When monoclinic Ge₇Si₅ in Cm, No. 8 (-1.2% biaxial strain in the (001) plane) is calculated with GFN1-xTB (tight binding), the V/N is 23.0 Å3/atom.

We ran PBE0 on an atomically thin sheet of Ga₆Te₃Se₂S (+6% uniaxial strain along a shortest lattice vector, other dimensions held) and found that its calculated direct band gap is 2.223 eV.

When a sheet of Al2SeS (on the lattice of Ga2SeS) is calculated with r2SCAN, the calculated band-gap energy is 2.30 eV.

Measurements on NbAs (I41md) find a volume of 17.39 Å³/atom (diffraction). We ran TPSS on NbAs in I41md and found that its V/N is 17.7 Å3/atom.